Simulation summary

- Nb2Se3 (space group P21/m), -0.5% biaxial strain in the (001) plane: r2SCAN meta-GGA longest distance from Nb to its first shell of neighbours 3.008 Å, strain normal to the (001) plane 0.344 %
- Mo2S3Se (space group Pmn21), +3% biaxial strain in the (010) plane, other dimensions held: HSE06@PBE calculated smallest direct gap 1.426 eV
- Hf2S2SeTe (space group No. 156), lattice fixed to that of Mo2S2SeTe: r2SCAN+D3(BJ) mean distance to the nearest neighbour 2.555 Å, mean distance from the Hf site to its 6 nearest neighbours 2.607 Å
- ordered Hf0.25Zr0.75S2 (space group No. 115): PW91 energy of formation -1.38 eV/atom
- MnFe3 (space group P2/m), +3.38% shear strain between [001] and [010]: AM05 calculated band gap 0.00 eV
- 2H delafossite copper aluminum oxide, biaxial ε_∥ = -3.6%, (0001) plane: r2SCAN meta-GGA (remark: without LO-TO splitting) top optical phonon 910 cm-1; vs experiment: unstrained CuAlO2 (rhombohedral delafossite, R-3m): highest zone-centre phonon 767.2 cm⁻¹ (Raman spectroscopy)
- BaCaTi2O6 (space group No. 225): PET-OMat-S+D3(BJ) (machine-learned potential) volume 12.2 Å³/atom
- Ru4SiPd (space group No. 187): PET-OMat-S (machine-learned potential) volume 14.0 Å³/atom
- R8 Si (space group R-3): GGA-PBEsol lowest optical phonon at the zone centre (negative if imaginary) 119.7 cm⁻¹
- CoZnTe2 (space group No. 115): GGA-PBEsol volume 25.5 Å³/atom
- Li2TaNbO6 (space group R-3), -2% uniaxial strain along [1-100]: PW91 energy relative to the unstrained cell 2.985 meV/atom, uniaxial stress, positive in tension -4.351 GPa
- SrZrPd4Si4 (space group No. 99): GGA-PBE energy of formation -0.70 eV/atom